CuMnO2 (C2/m, No. 12), structure optimized with r2SCAN+U by G0W0@HSE06 with spin-orbit coupling -> calculated E_gap 1.95 eV
alpha-FeP4 (P21/c) by HSE06+D3 -> calculated E_gap 2.03 eV [experiment: band gap 0.32 eV (monoclinic, 300 K, thermal gap, twice the resistivity activation energy, resistivity vs temperature)]
URu2Si2 (I4/mmm) by HSE -> spin magnetic moment μS on the uranium atom 2.35 μ_B [experiment: ordered moment 0.03 μB (for U, low temperature ordered moment)]
GaP by LAK -> cell parameter a 5.516 Å [experiment: a = 5.447 Å (zincblende, 300 K)]
rock-salt YbP by rVV10 -> volume 22.4 Å^3/atom [experiment: volume 21.39 Å³/atom (diffraction)]
LiCa3OsO6 (R-3c, No. 167) by HSE06, corrected for spin-orbit coupling -> calculated E_gap 2.45 eV
chalcopyrite CuGaSe2 by r2SCAN+D3 -> bulk modulus 73 GPa [experiment: bulk modulus 71 GPa (chalcopyrite)]
calcite-type GaBO3, at the r²SCAN equilibrium geometry by an optimally tuned hybrid with spin-orbit coupling -> calculated E_gap 7.52 eV
paraguanajuatite (Bi2Se3) by r2SCAN+D3 -> volume 29.1 Å^3/atom [experiment: volume 28.38 Å³/atom (diffraction)]
CdCl2-type NiI2 (R-3m) by GGA-PBE -> formation energy per atom -0.13 eV/atom [experiment: formation enthalpy -90 kJ/mol (trigonal, 298 K)]
CaTiSiO5 (C2/c, No. 15) by rVV10 -> formation energy per atom -3.23 eV/atom [experiment: CaTiSiO5 (sphene): formation enthalpy -2603 kJ/mol (298.15 K)]
LiCrGe2O6 (P21/c, No. 14) by HSE -> elastic constant C33 170 GPa, elastic constant C44 65.3 GPa, elastic constant C66 73.9 GPa
chalcopyrite ZnGeAs2 (I-42d, No. 122) by revTPSS -> cell parameter a 5.677 Å, c 11.207 Å [experiment: a = 5.67, c = 11.14 Å (chalcopyrite)]
AlB2-type MgB2 (P6/mmm) by BLYP -> G (polycrystalline average) 109 GPa, orientation-averaged Young's modulus 260 GPa, effective isotropic Poisson ratio 0.194, elastic constant C11 410 GPa, elastic constant C12 55.3 GPa, elastic constant C13 28.1 GPa [experiment: shear modulus 115.6 GPa (polycrystal, 295 K, resonant ultrasound spectroscopy), Young's modulus 273.5 GPa (ceramic, resonant ultrasound spectroscopy), Poisson's ratio 0.183 (ceramic, resonant ultrasound spectroscopy)]
RhAs3 (Im-3, No. 204) by SCAN -> G (polycrystalline average) 84.8 GPa, orientation-averaged Young's modulus 210 GPa, effective isotropic Poisson ratio 0.237, elastic constant C11 254 GPa, elastic constant C12 72.3 GPa, elastic constant C13 72.3 GPa
AgGaTe2 (I-42d, No. 122) by vdW-DF3-opt2 -> formation energy per atom -0.21 eV/atom [experiment: formation enthalpy -140.2 kJ/mol]
RbTiO(PO4) (Pna21, No. 33) by PBE0 -> G (polycrystalline average) 54.5 GPa, orientation-averaged Young's modulus 136 GPa, effective isotropic Poisson ratio 0.244, elastic constant C11 164 GPa, elastic constant C12 45.7 GPa, elastic constant C13 48.9 GPa
Cr5Ge3 (I4/mcm, No. 140) by BEEF-vdW -> cell parameter a 9.463 Å, c 4.790 Å [experiment: a = 9.41, c = 4.783 Å (D8_m (W5Si3 type))]
Ga4SnSe7 (Pc) by HSE -> calculated E_gap 2.50 eV [experiment: band gap 2.55 eV]
AgAuTe4 (P2/c, No. 13) by HSE06, Reuss's bound, as under hydrostatic pressure -> bulk modulus 26 GPa [experiment: bulk modulus 41.1 GPa (low-pressure monoclinic P2/c, single crystal, 300 K, high-pressure XRD)]
double perovskite Ca2AlNbO6 by r2SCAN0 -> cell parameter a 5.333 Å, unit cell dimension b 5.392 Å, c 9.248 Å, beta 125.09 degrees [experiment: a = 5.378, b = 5.416 Å (diffraction, on the paper's own axes)]
klockmannite CuSe, at the r²SCAN equilibrium geometry by HISS -> calculated E_gap 0.00 eV
Na2Ti2As2O (I4/mmm, No. 139) by LDA -> cell parameter a 3.979 Å, c 14.948 Å [experiment: a = 4.07, c = 15.288 Å (anti-K2NiF4 type)]
ErPdSb (F-43m) by r2SCAN0 -> cell parameter a 6.491 Å [experiment: a = 6.472 Å (single crystal, single-crystal X-ray diffraction)]
CrB-type NiB by PBE+D3 -> formation energy per atom -0.28 eV/atom [experiment: formation enthalpy -46.4 kJ/mol (orthorhombic, 298 K)]
Na2IrO3 (C2/m) by vdW-DF-cx -> spin magnetic moment μS on the iridium atom 0.45 μ_B [experiment: ordered moment 0.22 μB (for Ir, zigzag order, neutron diffraction)]
InN by r²SCAN -> calculated direct gap Eg^dir 0.07 eV [experiment: band gap 0.7 eV (300 K, direct)]
niningerite (MgS) by r²SCAN -> elastic constant C33 151 GPa, elastic constant C44 60.2 GPa, elastic constant C66 60.2 GPa
Mo2BC (Cmcm, No. 63) by LDA -> elastic constant C33 618 GPa, elastic constant C44 187 GPa, elastic constant C66 193 GPa
NdPO4 (P21/c, No. 14) by optB86b-vdW -> bulk modulus 123 GPa [experiment: bulk modulus 127 GPa (polycrystal)]
alunite (KAl3(SO4)2(OH)6) by HSE -> G (polycrystalline average) 46.7 GPa, orientation-averaged Young's modulus 109 GPa, effective isotropic Poisson ratio 0.172, elastic constant C11 179 GPa, elastic constant C12 44.2 GPa, elastic constant C13 19.0 GPa
2H-SnS2 (P-3m1), on the r2SCAN+D4 structure by r²SCAN (remark: of the electrons alone, at long wavelengths) -> n 2.57, birefringence Δn 0.486 [experiment: refractive index 2.85 (at 589 nm, middle principal value), size of the birefringence 0.69 (CdI2 type, single crystal, at 690 nm)]